Calculated properties

alpha-germanium monotelluride [R3m], (11$\bar{2}$0) plane strained biaxially by +1.6% / PET-OMat-S (machine-learned potential) / min. optical phonon freq. at Γ (imag. as negative) 98.19 cm-1
Si$_{3}$Sn [R$\bar{3}$m] / PET-OMAD-S (machine-learned potential) (remark: without LO-TO splitting) / highest Γ-point phonon frequency 505 cm-1
O$_{6}$Pb$_{2}$RuTi [Fm$\bar{3}$m] / SevenNet-0 (machine-learned potential) / E$_{f}$ -1.64 eV atom⁻¹
CoMnNiPd [Pmm2], (100) plane strained biaxially by +1.5% / MACE-MPA-0 (machine-learned potential) / energy difference ΔE with respect to the unstrained lattice 5.769 meV/atom / average in-plane stress (tensile positive) 4.725 GPa
CoF$_{4}$Rb [Amm2] / PBE+U / net magnetization 0.22 μB per atom
HfNb$_{2}$O$_{9}$Pb$_{3}$ [Cmmm], +3% uniaxial strain parallel to [010] / SevenNet-0 (machine-learned potential) / volume 14.2 Å3/atom
GaInS$_{2}$ [R3m] / SevenNet-l3i5+D3(BJ) (machine-learned potential) / E$_{f}$ -0.63 eV atom⁻¹
CdHg$_{3}$S$_{2}$Te$_{2}$ [P4/mmm] / SCAN (remark: doubtful: it includes the strain energy of another functional's geometry) / E$_{f}$ -0.06 eV atom⁻¹
AgIn [P-6m2], +1.5% biaxial strain in the (0001) plane / PET-OMat-S (machine-learned potential) / min. optical phonon freq. at Γ (imag. as negative) 69.91 cm-1
As$_{4}$Li$_{7}$Ta [C2/c] / PET-OMat-S+D3(BJ) (machine-learned potential) / E$_{f}$ -0.70 eV atom⁻¹
Sc$_{5}$Sn$_{3}$ [P6$_{3}$/mcm] / DFT (PBE) / electronic DOS in a window of about ±0.4 eV centered on the Fermi energy 0.778 states/eV per atom
MnO$_{6}$PbTi$_{2}$ [R3] / r2SCAN meta-GGA / net magnetization 0.50 μB per atom
alpha-Ti [P63/mmc], +1% biaxial strain in the (0001) plane, other dimensions held / MACE-MPA-0 (machine-learned potential) / energy difference ΔE with respect to the unstrained lattice 3.621 meV/atom / average in-plane stress (tensile positive) 3.298 GPa
Y2GeSiO7 [Cm], -1% uniaxial strain along [001] / HSE06@PBE / theoretical band gap E$_{g}$ 6.16 eV
GeSe$_{4}$Sn, two-dimensional crystal, ε$_{biax}$ = +2.4% in plane / DFT (PBE) / E$_{vac}$ − E$_{CBM}$ 5.67 eV
SrSi2 [P4332] / DFT (PBEsol) / polycrystalline longitudinal sound velocity 5.504 km/s / S-wave velocity of the polycrystalline material 3.022 km/s / θ$_{D}$ from the mean sound velocity 353.7 K; vs experimental value: Debye temperature 380 K (polycrystal, from elastic constants, quoted from Hashimoto et al.)
2H-aluminium phosphide / r2SCAN meta-GGA / polycrystalline longitudinal sound velocity 8.215 km/s / S-wave velocity of the polycrystalline material 4.643 km/s / θ$_{D}$ from the mean sound velocity 561.8 K; vs experimental value: AlP (F-43m): Debye temperature 687 K (300 K)
BaNbO$_{6}$SrZr [F$\bar{4}$3m], (110) plane strained biaxially by +1.6% / DFT-LDA / electronic DOS in a window of about ±0.2 eV centered on the Fermi energy 0.209 states/eV per atom
Sn4SSeTe2 [Pmm2] / revPBE (remark: doubtful: it includes the strain energy of another functional's geometry) / E$_{f}$ -0.29 eV atom⁻¹
ZnIn2Te4, sheet / DFT (PBE) (remark: doubtful) / VBM depth below vacuum 5.80 eV
SnO2 [Fd-3m] / optB88-vdW (remark: doubtful) / hole effective mass m$_{h}$* harmonically averaged over directions 2.602 m_e
AuCu [P4/mmm], cell parameters taken from CuIn / PBEsol+D3(BJ) (remark: doubtful) / mean magnitude of the group velocity on the Fermi surface 9.322 10⁵ m/s
Mg2Cd2P2BrCl [C2], +1.5% uniaxial strain along [010] / HSE06@PBE / theoretical E$_{g}$ (direct) 2.693 eV
SnGe3S2Se2 [Imm2] / HSE06@PBE / theoretical band gap E$_{g}$ 0.58 eV
3R β-CCuNS / MACE-MPA-0 (machine-learned potential) / volume 17.9 Å3/atom; vs experimental value: CCuNS (Pbca): volume 16.53 Å³/atom (diffraction)
Al$_{2}$As$_{4}$BGa [Cm] / HSE06@PBE / theoretical band gap E$_{g}$ 0.65 eV
BiCuLi$_{2}$ [Fm$\bar{3}$m] / AM05 / electronic DOS in a window of about ±0.2 eV centered on the Fermi energy 0.335 states/eV per atom / mean magnitude of the group velocity on the Fermi surface 7.503 10⁵ m/s
Cr2GaAs [P21] / r2SCAN meta-GGA / electronic DOS in a window of about ±0.2 eV centered on the Fermi energy 0.711 states/eV per atom / spin polarization P close to the Fermi level 5.27 % / largest single-site spin moment (m$_{max}$) 2.035 μ_B
La$_{2}$NbO$_{8}$Ta [C2], (100) plane strained biaxially by -2.25% / r2SCAN meta-GGA / energy difference ΔE with respect to the unstrained lattice 9.346 meV/atom / average in-plane stress (tensile positive) -4.838 GPa
As$_{3}$Ga$_{3}$In$_{4}$Sb$_{4}$ [Cm] / DFT (PBEsol) / E$_{f}$ -0.13 eV atom⁻¹
Zn3SSe2 [I-4m2] / optB88-vdW / theoretical E$_{g}$ (direct) 1.378 eV
AlGa$_{2}$N$_{3}$ [P3m1], (0001) plane strained biaxially by +3% / PET-MAD-S 1.6 (machine-learned potential) / volume 11.6 Å3/atom